LuHfN2 in R-3m, spin-orbit: if heavy by the Boltzmann equation for a metal (r2SCAN, scaled by Ziman's formula, with PBEsol's spin-orbit correction) → phonon contribution to the resistivity at 77 K from Ziman's formula with the r2SCAN functional and any spin-orbit coupling (SOC) correction 1.14 μΩ-cm
Cs<sub>2</sub>Ba<sub>2</sub>ZrSb<sub>2</sub>Te<sub>2</sub> in P2<sub>1</sub>/c, No. 14, temperature: 300 by Boltzmann equation in PET-MAD, on a structure that the potential relaxed and DFT didn't → relative weight of the Wigner coherence term in κ<sub>lat</sub> at 300 K (BTE with an ML interatomic potential) 49.26 %, 4-phonon scattering normalised by total scattering for heat-transporting modes at 300 K (phonon Boltzmann equation, MLFF) 25.3 %, cutoff MFP giving half of the total lattice thermal conductivity at 300 K by the BTE with a machine-learned force field 3.5 nm, a-axis lattice thermal conductivity at 300 K (BTE, machine-learned potential) 0.27 W m-1 K-1, κ<sub>ph</sub>,b (300 K, MLIP + BTE) 0.23 W m-1 K-1, c-axis lattice thermal conductivity at 300 K from the Boltzmann transport equation with a machine-learned potential 0.26 W m-1 K-1
Na<sub>2</sub>Li<sub>4</sub>GeSbS<sub>2</sub> in I-4m2, No. 119 by r2SCAN meta-GGA → lowest plasma energy ħω_p over all polarisations 0.30 eV, ω<sub>p</sub>,mid/ω<sub>p</sub>,max (principal values) 1, integrated solar absorptance A<sub>sol</sub> of an optically flat surface 45 %, T<sub>vis</sub> (daylight, 10 nm thick film) 77 %, quasi-static Q<sub>LSPR</sub> (−ε<sub>1</sub>/ε<sub>2</sub>) at 633 nm 1.10, R at 633 nm 58 %
wurtzite-derived BeSiN<sub>2</sub> by r2SCAN meta-GGA → mean atomic volume 8.3 Å3/atom [measured: volume 8.36 Å³/atom (diffraction)]